Formula & Symmetry & System & measured & Functional & Remark & Result \\
\hline
CuYSTe & P21/c, #14 & - & - & GGA-PBEsol & - & atomic volume 20.7 Å³ per atom \\
KBaP & F-43m & +1.2% biaxial strain in the (110) plane & - & AK13 & doubtful & m_h* (harmonic average over directions) 1.933 mₑ \\
SnPb7Se8 & Fm-3m, #225 & -0.5% equibiaxial strain in (001) & - & PET-MAD-S 1.6 (machine-learned potential) & - & atomic volume 29.1 Å³ per atom \\
Al6PSb5 & Pmmm, #47 & - & - & r²SCAN & doubtful: it includes the strain energy of another functional's geometry & ΔE_f 0.28 eV per atom \\
PbMg5SSe5 & R3, #146 & - & - & r²SCAN & - & atomic volume 27.2 Å³ per atom \\
Pt3Ti3Ge2Si & Imm2, #44 & -1.6% equibiaxial strain in (001) & - & r²SCAN & - & unit-cell parameter a 4.119 Å; lattice constant b 12.37 Å; unit-cell edge length c 6.042 Å; mass density 9.736 g/cm3; avg. NN distance r_NN 2.530 Å; minimum first-shell distance around Pt 2.504 Å \\
Mn5Fe2Ni7 & P4/mmm & +2.4% biaxial strain in the (001) plane & - & r²SCAN & - & density of electronic states g(E) within roughly 0.4 eV on either side of the Fermi level 0.591 states/eV per atom; spin polarisation in the vicinity of the Fermi level -51.33 %; largest on-site spin moment 3.915 μ_B; elastic strain energy 10.75 meV atom⁻¹; half-trace of the in-plane stress tensor (compression negative) 6.268 GPa \\
FeRhMnHf & P-42m, #111 & - & - & SCAN+rVV10 & doubtful: it includes the strain energy of another functional's geometry & ΔE_f -0.41 eV per atom \\
Ga3AlS4Br4 & Cm, #8 & with the lattice vectors of AlGa3S4I4 & - & r2SCAN+D3(BJ) & doubtful & m_h* (harmonic average over directions) 1.634 mₑ \\
Mo5Nb4Ta & P4/mmm, #123 & - & - & HSE & - & computed band-gap energy 0.00 eV \\
Cu3Mo4 & Fmmm, #69 & - & - & HSE & - & density of electronic states g(E) within roughly 0.2 eV on either side of the Fermi level 0.577 states/eV per atom \\
Al4CuNi & P3m1, #156 & - & - & PET-OMat-S (machine-learned potential) & - & bulk elastic modulus 106 GPa \\
GaInRb2As2O & Cm, #8 & - & - & DD-RSH-CAM & - & computed band-gap energy 1.83 eV \\
Y3Ni3Cd2N2 & R-3m & - & - & r²SCAN & - & atomic volume 16.7 Å³ per atom \\
SrCaAgMg & P21/m & - & - & HSE & - & density of electronic states g(E) within roughly 0.4 eV on either side of the Fermi level 0.567 states/eV per atom \\
V2Cu6S4TeSe3 & Cm, #8 & -0.5% equibiaxial strain in (001) & - & r²SCAN & doubtful & CBM effective mass 1.61 mₑ \\
Al4PtCoRh2 & R-3m, #166 & - & - & MACE-MPA-0 (machine-learned potential) & - & C44 59.16 GPa; polycrystalline Poisson's ratio ν (Hill average) 0.345; longitudinal sound velocity v_l (polycrystalline) 5.683 km/s; shear sound speed (polycrystalline) 2.764 km/s; Debye temperature derived from elastic moduli 389.6 K \\
HgPb4Se5 & R-3m & - & - & DFT-LDA & - & computed band-gap energy 0.41 eV \\
lead iodide (PbI2) & - & 2D sheet, in-plane strain: -1%, biaxial & - & WC & - & m_h* (harmonic average over directions) 1.077 mₑ; elastic strain energy 0.723 meV atom⁻¹; average in-plane stress σ_2D (+ tensile, − compressive) -0.195 N/m \\
C5H7N11O6 & P-1, #2 & at a pressure of 1 GPa & C5H7N11O6 (P-1) at ambient pressure: volume 9.97 Å³/atom (150 K, diffraction) & r2SCAN+D3(BJ) & - & atomic volume 9.2 Å³ per atom \\
Rb5AgO2Te & P4/mmm & on the lattice of Cs5AgO2Te & - & MACE-MPA-0 (machine-learned potential) & - & isotropic shear modulus μ (Hill approximation) 6.56 GPa; E_VRH 15.91 GPa; C11 17.62 GPa; C12 3.30 GPa; C13 5.47 GPa; C33 19.84 GPa \\
Mg3FeLu4 & P4/mmm, #123 & - & - & r2SCAN+rVV10 & - & atomic volume 23.2 Å³ per atom \\
Ti2ScN & P63/mmc & - & - & MACE-MPA-0 (machine-learned potential) & - & isotropic shear modulus μ (Hill approximation) 55.97 GPa; E_VRH 146.2 GPa; C11 255.1 GPa; C12 82.86 GPa; C13 55.80 GPa; C33 232.4 GPa \\
HfMnAu6 & C2/m & +3.6% uniaxial strain along [010] & - & GGA-PBEsol & - & magnetic moment 0.53 μB/atom \\